Computed values

Within DFT-PBE, Co2SSb2O (Pm) (-1.5% biaxial strain in the (010) plane) is found to have a unit-cell parameter a of 4.630 angstrom, a lattice parameter b of 3.617 angstrom, a c of 5.635 angstrom, a crystal density of 7.205 g/cm^3, an average nearest-neighbor distance ⟨dNN⟩ of 2.200 angstrom and a shortest S nearest-neighbour distance of 2.188 angstrom. Within DFT-r2SCAN, NaFeN (P6₃mc, No. 186) (biaxially strained by +0.5% in the (101̄0) plane) is found to have a theoretical bandgap energy of 0.52 eV. HfTaSi2 (R-3m) (-1% uniaxial strain along [11-20]) was studied in LDA (VWN), where its mean density of states in a window of roughly ±0.2 eV centred on EF equals 0.548 states/eV per atom and its ⟨vF⟩ equals 4.651 10⁵ m/s. SrCaTiMnO₆ (Pmmm, No. 47) (biaxially strained by +1.5% in the (001) plane) was studied in RPBE, where its maximum local spin moment equals 2.613 Bohr magnetons. Pd₅InAs (P4/mmm, No. 123) ((001) biaxial strain, ε∥ = +2%, ε⊥ = 0) was studied in DFT-PBE, where its mean density of states in a window of roughly ±0.2 eV centred on EF equals 0.205 states/eV per atom, its total energy per atom referenced to zero strain equals 12.52 meV per atom and its mean in-plane stress (negative in compression) equals 5.761 GPa. GdLaPd4 (F-43m) was studied in DFT-r2SCAN (remark: doubtful), where its mean density of states in a window of roughly ±0.2 eV centred on EF equals 0.333 states/eV per atom and its spin polarisation in the vicinity of the Fermi level equals 9.43 %. In experiments on unstrained NiAl (Pm-3m), the density is 5.86 g/cm³. beta-nickel monoaluminide (biaxially strained by -3% in the (110) plane) was studied in DFT-PBE, where its crystal density equals 6.130 g/cm^3, its average nearest-neighbor distance ⟨dNN⟩ equals 2.431 angstrom, its shortest Al nearest-neighbour distance equals 2.431 angstrom, its d_max from Al to its first coordination shell equals 2.512 angstrom and its ε⊥ (normal to the (110) plane) equals 1.818 %. Li₂NiZrS₄ (P2/m, No. 10) was studied in DFT-PBE, where its V/N equals 17.4 Å³/atom. InGaSTe (Fmmm, No. 69) (pressurized to 4 GPa) was studied in PET-OMat-S (machine-learned potential), where its V/N equals 24.7 Å³/atom. A sheet of Sc2Se2Te (+2.4% biaxial strain in its plane) was studied in MACE-MPA-0+D3(BJ) (machine-learned potential), where its lowest optical-branch frequency at the BZ center (negative for an imaginary mode) equals 56.65 cm-1. Within PET-OMat-S (machine-learned potential), MnFeNi₂ (Imm2, No. 44) is found to have a GH of 92.89 GPa, a modulus of elasticity (Hill average) of 182.9 GPa, a νH of -0.015, a polycrystalline longitudinal sound velocity of 4.617 km/s, a polycrystalline transverse sound velocity of 3.289 km/s and a Debye characteristic temperature from elastic data of 476.4 K. Measurements on LiNi2Sn (Fm-3m) find a volume of 13.25 Å³/atom (diffraction). Within DFT-PBEsol, Heusler LiNi₂Sn is found to have a V/N of 13.0 Å³/atom. Within optB88-vdW, Fe4STe3 (Pmm2) (-1% biaxial strain in the (100) plane) is found to have a mean density of states in a window of roughly ±0.2 eV centred on EF of 0.731 states/eV per atom, a spin polarisation in the vicinity of the Fermi level of -14.47 % and a maximum local spin moment of 1.965 Bohr magnetons. When GeO2 (P42/mnm) is measured, the volume is 9.23 Å³/atom (diffraction). Within DFT-PBE, GeO2 (I41/amd) is found to have a V/N of 11.2 Å³/atom. In experiments on ZnSnP2 (chalcopyrite, I-42d), the band gap is 1.45 eV. Within HSE06@PBE, zinc tin phosphide (Fdd2, No. 43) (I4̄ atomic arrangement) is found to have a theoretical bandgap energy of 1.83 eV. Within DFT-r2SCAN, TaNbC₂ (Imma, No. 74) is found to have a relative energy E_rel (reference: R3̄m ordering) of 1.779 meV per atom. In the lab, MgTiO3 (geikielite, R-3) shows a band gap of 3.7 eV. cubic perovskite magnesium titanate was studied in RPBE, where its theoretical bandgap energy equals 1.68 eV. Within DFT-PBEsol, Ge₂As₂Te₅ (P3m1, No. 156) is found to have a theoretical bandgap energy of 0.00 eV. tungsten phosphide (Fm3̄m, No. 225) (pressurized to 10 GPa) was studied in AM05, where its mean density of states in a window of roughly ±0.2 eV centred on EF equals 0.998 states/eV per atom and its enthalpy relative to the WC-type phase equals 890.3 meV per atom. Measurements on CdS (phase not stated) find a band gap of 2.5 eV (macroscopic crystal). rock-salt cadmium sulfide (Fm3̄m, No. 225) (initial structure: rock salt) was studied in HSE06@PBE, where its theoretical bandgap energy equals 1.13 eV. GdCuZn (Imm2, No. 44) was studied in DFT (LDA), where its mean density of states in a window of roughly ±0.2 eV centred on EF equals 0.895 states/eV per atom, its spin polarisation in the vicinity of the Fermi level equals -6.10 % and its maximum local spin moment equals 6.937 Bohr magnetons. Within DFT-PBEsol, TiTaGeSi3 (C2) (at 6 GPa) is found to have a d_max from Ta to its first coordination shell of 2.793 angstrom and a relative change in volume ΔV/V0 of -3.321 %. Within DFT-r2SCAN, α-titanium is found to have a mean density of states in a window of roughly ±0.2 eV centred on EF of 0.876 states/eV per atom. Within LDA+U, InSr₂VO₆ (P4/mmm, No. 123) is found to have a mean density of states in a window of roughly ±0.2 eV centred on EF of 0.079 states/eV per atom.